First-principles data

trigonal potassium silver chromium oxide (K₃AgCr₂O₈) (P-3m1) / SevenNet-0 (machine-learned potential) (remark: without LO-TO splitting) / maximum zone-center phonon frequency (no LO-TO splitting) 937 1/cm
YAlO3 (R32) / MACE-MPA-0 (machine-learned potential) (remark: without LO-TO splitting) / maximum zone-center phonon frequency (no LO-TO splitting) 676 1/cm
WC-type niobium nitride, +3.6% shear strain between [1-100] and [11-20] / DFT-PBEsol (remark: without LO-TO splitting) / maximum zone-center phonon frequency (no LO-TO splitting) 547 1/cm
orthorhombic cadmium lead selenide (Cd₃PbSe₄) (Amm2) / DFT-PBEsol (remark: without LO-TO splitting) / maximum zone-center phonon frequency (no LO-TO splitting) 176 1/cm
WCrS2Se2 (P3m1), -3% biaxial strain in the (0001) plane, other dimensions held / PBE+D3(BJ) (remark: without LO-TO splitting) / maximum zone-center phonon frequency (no LO-TO splitting) 482 1/cm
cadmium telluride (CdTe), +3% biaxial strain in the (111) plane, other dimensions held / bond-order (force field) (remark: without LO-TO splitting) / maximum zone-center phonon frequency (no LO-TO splitting) 173 1/cm [measured: unstrained CdTe (F-43m): highest zone-centre phonon 141 cm⁻¹ (Raman scattering)]
AgBiPCl, sheet, -1% biaxial strain in its plane / DFT-PBEsol (remark: without LO-TO splitting) / maximum zone-center phonon frequency (no LO-TO splitting) 310 1/cm
tetragonal SnGeO₄ (I4₁md), +3% biaxial strain in the (001) plane / DFT-PBEsol (remark: without LO-TO splitting) / maximum zone-center phonon frequency (no LO-TO splitting) 745 1/cm
tetragonal zinc indium selenide (ZnIn₂Se₄) (I-4), +0.75% biaxial strain in the (001) plane / DFT-PBEsol (remark: without LO-TO splitting) / maximum zone-center phonon frequency (no LO-TO splitting) 213 1/cm
rhombohedral magnesium zinc selenide (MgZnSe₂) (R-3m), -1% uniaxial strain along [0001] / DFT-PBEsol (remark: without LO-TO splitting) / maximum zone-center phonon frequency (no LO-TO splitting) 274 1/cm
orthorhombic SnGeSe₂ (Pmn2₁), on the lattice of SnGeS2 / rVV10 (remark: without LO-TO splitting) / maximum zone-center phonon frequency (no LO-TO splitting) 206 1/cm
orthorhombic TiTaW₂ intermetallic (Pmmm) / EAM (force field) (remark: without LO-TO splitting) / maximum zone-center phonon frequency (no LO-TO splitting) 282 1/cm
hexagonal tantalum tin selenide (TaSnSe₄) (P-6m2) / rev-vdW-DF2 (remark: without LO-TO splitting) / maximum zone-center phonon frequency (no LO-TO splitting) 224 1/cm
trigonal Zn₄S₂SeTe (P3m1) / DFT-PBEsol (remark: without LO-TO splitting) / maximum zone-center phonon frequency (no LO-TO splitting) 329 1/cm
cubic MgAl₂ intermetallic (Fd-3m), +0.75% biaxial strain in the (001) plane / DFT-PBE (remark: without LO-TO splitting) / maximum zone-center phonon frequency (no LO-TO splitting) 431 1/cm
tetragonal cadmium diarsenide (CdAs₂) (I4₁22), +3% biaxial strain in the (001) plane / DFT-PBEsol (remark: without LO-TO splitting) / maximum zone-center phonon frequency (no LO-TO splitting) 249 1/cm
1T-hafnium diselenide (P-3m1), +0.75% shear strain between [11-20] and [0001] / PET-MAD-S 1.6+D3(BJ) (machine-learned potential) (remark: without LO-TO splitting) / maximum zone-center phonon frequency (no LO-TO splitting) 229 1/cm
Li2MnN2 (P-3m1), +1.5% uniaxial strain along [1-100] / PET-OMat-S (machine-learned potential) (remark: without LO-TO splitting) / maximum zone-center phonon frequency (no LO-TO splitting) 660 1/cm
tetragonal MoAl₂ intermetallic (P4/mmm), +0.75% biaxial strain in the (001) plane / EAM (force field) (remark: without LO-TO splitting) / maximum zone-center phonon frequency (no LO-TO splitting) 251 1/cm
D019 Ti3Ga (P63/mmc), -1.5% uniaxial strain along [11-20] / PET-MAD-S 1.6+D3(BJ) (machine-learned potential) (remark: without LO-TO splitting) / maximum zone-center phonon frequency (no LO-TO splitting) 298 1/cm
B2 CoGa (Pm-3m), +2% biaxial strain in the (110) plane / SevenNet-0 (machine-learned potential) (remark: without LO-TO splitting) / maximum zone-center phonon frequency (no LO-TO splitting) 202 1/cm
orthorhombic InAlAsSb (Pmm2), +1.5% biaxial strain in the (100) plane / DFT-PBE (remark: without LO-TO splitting) / maximum zone-center phonon frequency (no LO-TO splitting) 310 1/cm
MoSi2-type Au₂Al (I4/mmm), -3% uniaxial strain along [001], other dimensions held / DFT-PBEsol (remark: without LO-TO splitting) / maximum zone-center phonon frequency (no LO-TO splitting) 217 1/cm
InGa3B2N6 (P3m1) / PET-OMAD-S (machine-learned potential) (remark: without LO-TO splitting) / maximum zone-center phonon frequency (no LO-TO splitting) 1167 1/cm